| crystal | space group | method | calculated smallest direct gap [eV] | measured |
|---|---|---|---|---|
| La2TeO6 (lanthanum orthotellurate) | R-3, no. 148 | HSE06@PBE | 5.997 | La2TeO6 (P212121): optical gap = 4.3 eV (roughly, at an unstated temperature, from a diffuse-reflectance Tauc plot, on a powder) |